Computed values

* tetragonal Th2MgO4Se (P4/mmm): DFT-r2SCAN formation energy -3.2 eV per atom
* orthorhombic NdOsB4 (neodymium osmium boride) (Pbam), (041) facet: DFT-r2SCAN work function 4.0 eV
* zinc-blende GaSb (F-43m): DFT-HSE06 computed least direct gap 0.86 eV; vs lab value: band gap 0.81 eV (zincblende, 4 K)
* monoclinic Na2Cs3GeAs3 (C2/m): DFT-HSE06 computed least direct gap 1.53 eV, computed band gap with spin-orbit coupling 1.35 eV